1. alpha-WO3 (space group P4/nmm): PBE volume 14 Å³/atom; vs measured: volume = 13.83 Å³/atom (diffraction)
2. LiBi intermetallic (space group P4/mmm), +2.4% axial strain along [100] at fixed cross-section: PBEsol (remark: without LO-TO splitting) highest zone-center phonon frequency 259 cm-1
3. calcite-type MgCO3: MACE-MPA-0 (machine-learned potential) (remark: without LO-TO splitting) highest zone-center phonon frequency 1400 cm-1; vs measured: highest zone-centre phonon = 1446 cm⁻¹ (single crystal, Raman)
4. hafnium titanium oxide (HfTi3O8) (space group Cmmm), (100) in-plane biaxial strain of -3%: GLLB-SC mean electron effective mass 0.95 m_e
5. AuIn3 intermetallic (space group C2/m): RPBE+D3 density of states within about 0.2 eV of the Fermi level 0.405 states/eV per atom, mean Fermi velocity 9.672 10⁵ m/s
6. vanadium niobium carbide (VNbC2) (space group Imma): PBEsol formation energy -0.5 eV/atom
7. strontium gallium tantalum oxide (Sr2GaTaO6) (space group I4/m), (001) in-plane biaxial strain of -0.5%: mBJ mean electron effective mass 1.68 m_e
8. AlBN2 (space group P-4m2), (110) in-plane biaxial strain of +2%: RPBE+D3 (remark: doubtful) mean electron effective mass 0.41 m_e
9. magnesium cadmium fluoride (MgCdF4) (space group Cmmm), (010) in-plane biaxial strain of -1.5%: LDA volume 12 Å³/atom
10. GeSiC2 (space group P3m1), (0001) in-plane biaxial strain of -1%: LDA energy relative to the unstrained cell 3.868 meV/atom, mean in-plane stress, positive in tension -5.771 GPa
11. SrPbTi2O6 (space group Pmm2), +4.5% shear strain between [001] and [100]: PBEsol static dielectric constant 103; vs measured: unstrained SrPbTi2O6 (alloy, P4mm): static permittivity = 813 (298 K, dielectric measurement at 100 Hz)
12. barium tin lead oxide (Ba4Sn3PbO12) (space group Im-3m): PBE formation energy -2.0 eV/atom
13. Ba2SrTi3O9 (space group P4/mmm): MACE-MPA-0+D3(BJ) (machine-learned potential) volume 13 Å³/atom
14. ScGe2SbTe5 (space group P3m1), (0001) in-plane biaxial strain of +1%: HSEsol theoretical smallest direct gap 0.655 eV
15. CaHgOS (space group P63mc), (0001) in-plane biaxial strain of -0.8%: LDA theoretical band gap 0.7 eV
16. berndtite (SnS2) (space group P-3m1), [11-20]–[0001] shear strain: +1.5%: PBE+D3(BJ) mean distance to the nearest neighbour 2.580 Å, shortest distance from S to its first shell of neighbours 2.580 Å, longest distance from S to its first shell of neighbours 2.586 Å
17. indium gallium nitride (InGa3N4) (space group P3m1), -2.4% strain applied along the [0001] axis: GFN1-xTB (tight binding) volume 14 Å³/atom
18. YScGa2O6 (space group P-3m1), +3% biaxial strain in the (10-10) plane: r²SCAN hole mass (harmonic mean over directions) 1.231 m_e, energy relative to the unstrained cell 17.33 meV/atom, mean in-plane stress, positive in tension 7.922 GPa
19. η-Cu2In, at 10 gigapascals: MACE-MPA-0 (machine-learned potential) volume 14 Å³/atom
20. LiPt2Sn intermetallic (space group P63/mmc), (0001) in-plane biaxial strain of +0.75%: PBE energy relative to the unstrained cell 1.349 meV/atom, mean in-plane stress, positive in tension 1.529 GPa
21. CdHgSTe (space group P3m1), -1.5% biaxial strain in the (0001) plane, other dimensions held: PBEsol lowest optical phonon at the zone centre (negative if imaginary) 16.88 cm⁻¹
22. AgPt7 intermetallic (space group Fm-3m): GFN1-xTB (tight binding) (remark: without LO-TO splitting) highest zone-center phonon frequency 181 cm-1
23. Fe3PtNi8 intermetallic (space group Pmmm): PBEsol volume 11 Å³/atom
24. Pb2GeS2Se (space group P3m1): revPBE volume 27 Å³/atom
25. AlB3N4 (space group Pmm2), at 1 gigapascals: SevenNet-l3i5+D3(BJ) (machine-learned potential) (remark: doubtful: it relaxed to a cell whose proportions differ from the given one's by over 8%) volume 11 Å³/atom
26. BiTaS2Se2, two-dimensional crystal: PBE density of states within about 0.2 eV of the Fermi level 0.231 states/eV per atom
27. AlB7N6P2 (space group Cm), at 1.5 gigapascals: PET-MAD-S 1.6+D3(BJ) (machine-learned potential) volume 10 Å³/atom
28. CoNiGeSi (space group P21), (001) in-plane biaxial strain of -1.6%: PBE volume 12 Å³/atom
29. Nb8AsP7 (space group C2), +1% strain applied along the [100] axis: PBE volume 16 Å³/atom
30. nickel silicide (NiSi2) (space group Fm-3m), +2% equibiaxial strain in (111), other strain components zero: GFN1-xTB (tight binding) energy relative to the unstrained cell 7.643 meV/atom, mean in-plane stress, positive in tension 3.764 GPa
31. C, sheet, +1% uniaxial strain in its plane, at right angles to a shortest lattice vector, other dimensions held: rSCAN (remark: doubtful: the k-mesh, or the interpolation on it, may be too coarse) energy relative to the unstrained cell 1.741 meV/atom, uniaxial stress, positive in tension 3.230 N/m
32. NbW intermetallic (space group P4/nmm): PBEsol density of states within about 0.2 eV of the Fermi level 0.633 states/eV per atom